Simulation summary

Task: estimate the TASK result for tin hafnium lead oxide (Sn$_2$HfPbO$_6$) in No. 99.
Answer: computed smallest direct gap 3.556 eV

Task: estimate the DFT-r2SCAN result for gallium aluminum nitride (Ga$_3$AlN$_4$) in No. 8.
Answer: volume 11 Å³/atom

Q: What does DFT-HSE06 give for Co$_2$Pt$_2$Ni$_3$Al$_7$ intermetallic in No. 123?
A: The formation energy is -0.7 eV/atom.

Q: What does PBEsol+U give for Sc$_3$Al intermetallic in No. 221?
A: The density of states within about 0.4 eV of the Fermi level is 1.268 states/eV per atom.

Q: What does PET-OMAD-S (machine-learned potential) give for Ti2InN in R3m (-4.5% biaxial strain in the (11-20) plane)?
A: The energy relative to the unstrained cell is 53.86 meV/atom and the mean in-plane stress, positive in tension is -14.37 GPa.

Task: estimate the PET-OMAD-S (machine-learned potential) result for Cs$_2$GeCl$_5$Br in No. 107 (uniaxial [001] strain of -1.5%).
Answer: energy relative to the unstrained cell 0.289 meV/atom and uniaxial stress, positive in tension -0.198 GPa

Task: estimate the GW (G0W0 from r2SCAN) result for Pb2SeTe in P4/mmm.
Answer: computed band gap 0.6 eV
When PbSe0.5Te0.5 (alloy, Fm-3m) is measured, the band gap is 0.3 eV (300 K, optical gap).

Task: estimate the MACE-MPA-0 (machine-learned potential) result for NbNi$_7$ intermetallic in No. 225.
Answer: volume 12 Å³/atom